Crystal & Space group & System & Functional & Remark & Result & experimental value \\
\hline
AgHI$_2$ & I4/mcm & lattice parameters set to KHI$_2$ values & PBEsol & doubtful & mean electronic relative permittivity 6.038; long-wavelength refractive index (mean over directions) 2.457 & - \\
Pt$_5$Os & Cmmm & - & PET-OMat-S (machine-learned potential) & - & shear modulus (Hill average) 85.67 GPa; Young's modulus (Hill average) 230.8 GPa; Poisson's ratio (Hill average) 0.347; longitudinal speed of sound in a polycrystal 4.175 km/s; transverse speed of sound in a polycrystal 2.021 km/s; elastic Debye temperature 271.9 K & - \\
Ca$_5$B$_3$O$_9$F & Cm & [010] axis strained uniaxially by -0.75% & MVS & - & theoretical smallest direct gap 5.220 eV & - \\
InAl5P4Sb2 & P3m1 & - & PBEsol+D3(BJ) & doubtful: it includes the strain energy of another functional's geometry & formation energy -0.23 eV per atom & - \\
antiperovskite Sr3SnO & Pm-3m & -1.2% biaxial strain in the (001) plane & PBEsol & - & energy relative to the unstrained cell 2.689 meV/atom; mean in-plane stress, positive in tension -1.402 GPa & - \\
Sn$_3$VO$_8$ & Immm & - & PBEsol & - & shear modulus (Hill average) 92.52 GPa; Young's modulus (Hill average) 240.9 GPa; highest zone-centre vibration of the computed cell 751.9 cm⁻¹; largest spin moment on one atom 0.835 μB; Poisson's ratio (Hill average) 0.302; longitudinal speed of sound in a polycrystal 7.135 km/s & - \\
SnVTi$_2$ & Ama2 & - & r²SCAN+SOC & - & density of states within about 0.2 eV of the Fermi level 1.469 states/eV per atom & - \\
Ba$_4$PBiO & I4mm & - & r²SCAN+rVV10 & - & formation energy -1.72 eV per atom & - \\
ScCuTe$_2$ & R3m & - & PBEsol & - & formation energy -0.53 eV per atom & - \\
TaZrC$_2$ & P$\bar{3}$m1 & - & r²SCAN+rVV10 & - & volume 12.0 Å³ per atom & - \\
ordered Hf$_{0.5}$Zr$_{1.5}$Ni & P4mm & - & PBEsol & - & elastic constant C33 174.9 GPa; elastic constant C44 57.24 GPa; Poisson's ratio (Hill average) 0.336; longitudinal speed of sound in a polycrystal 4.753 km/s; transverse speed of sound in a polycrystal 2.363 km/s; elastic Debye temperature 302.4 K & - \\
AuMoZr$_2$ & Fm$\bar{3}$m & +3% biaxial strain parallel to (001), zero out-of-plane strain & HSE06 & - & lowest optical phonon at the zone centre (negative if imaginary) 108.6 cm⁻¹ & - \\
La2ZnO2 & I4/mmm & - & PBEsol & - & volume 21.2 Å³ per atom & - \\
ordered Mg$_{0.5}$Zn$_{0.5}$O & I$\bar{4}$2d & - & HLE17 & - & theoretical band gap 3.48 eV & Mg0.5Zn0.5O (alloy): band gap 4.5 eV (film, metastable solid solution) \\
Ag2AlIn & R3m & - & PET-MAD-S 1.6 (machine-learned potential) & - & lowest optical phonon at the zone centre (negative if imaginary) 76.37 cm⁻¹ & - \\
ordered Ti$_{0.5}$Zr$_{0.5}$S$_{0.5}$Se$_{1.5}$ & P3m1 & lattice parameters set to TiPtSSe$_3$ values & PBEsol & - & density of states within about 0.2 eV of the Fermi level 0.225 states/eV per atom & - \\
AuNiTe & F$\bar{4}$3m & - & vdW-DF3-opt1 & without LO-TO splitting & highest zone-center phonon 179 cm⁻¹ & - \\
Al$_4$Ga$_2$Ba & Cmmm & - & HSE06 & - & volume 21.2 Å³ per atom & - \\
monoclinic In₂TeSSe & Cc & - & LAK & - & theoretical band gap 2.04 eV & - \\
HfGeO4 & Cmmm & - & r2SCAN & without LO-TO splitting & highest zone-center phonon 826 cm⁻¹ & - \\
CuIr$_2$ & I4/mmm & - & HSE06 & without LO-TO splitting & highest zone-center phonon 221 cm⁻¹ & - \\
Pd$_5$Co & P$\bar{6}$2m & +2.25% biaxial strain parallel to (10$\bar{1}$0), zero out-of-plane strain & PET-OMat-S (machine-learned potential) & without LO-TO splitting & highest zone-center phonon 188 cm⁻¹ & - \\
VBaO$_2$ & R$\bar{3}$m & - & PBEsol+DMFT & not the ground state & largest lasting moment of a d shell in the paramagnet 2.906 μB; largest instantaneous moment of a d shell 2.994 μB & - \\
NiPt$_2$Sc & Cmmm & - & vdW-DF-cx & - & density of states within about 0.4 eV of the Fermi level 0.762 states/eV per atom; spin polarisation near the Fermi level -21.34 %; largest spin moment on one atom 0.382 μB & - \\
CuYTe$_2$ & P3m1 & - & HSE06 & - & lowest optical phonon at the zone centre (negative if imaginary) 67.23 cm⁻¹ & - \\
CdPb$_3$S$_2$Se$_2$ & R3m & [11$\bar{2}$0] axis strained uniaxially by -1.5% & PBEsol & - & lowest optical phonon at the zone centre (negative if imaginary) 40.21 cm⁻¹ & - \\
MnSr$_2$O$_3$ & Immm & - & r2SCAN & - & theoretical band gap 0.00 eV & - \\
HgB$_2$C$_8$N$_8$ & P$\bar{3}$m1 & under biaxial strain of -1.5% in the (0001) plane & HSE06+D3 & - & strain normal to the (0001) plane 1.244 % & - \\
CuTaTiC & R3m & - & LDA & doubtful: it includes the strain energy of another functional's geometry & formation energy -0.36 eV per atom & - \\
strontium peroxide & Cmcm & - & r2SCAN & without LO-TO splitting & highest zone-center phonon 888 cm⁻¹ & SrO2 (I4/mmm): highest zone-centre phonon 865 cm⁻¹ (powder, Raman) \\
ordered LaYTe$_{0.5}$Se$_{1.5}$At$_2$ & Cm & - & r²SCAN+D3(BJ) & - & formation energy -1.90 eV per atom & - \\
silicon phosphide & R$\bar{3}$m & - & HSE06+D3(BJ) & - & formation energy -0.15 eV per atom & SiP (Cmc21): formation enthalpy -15 kcal/mol \\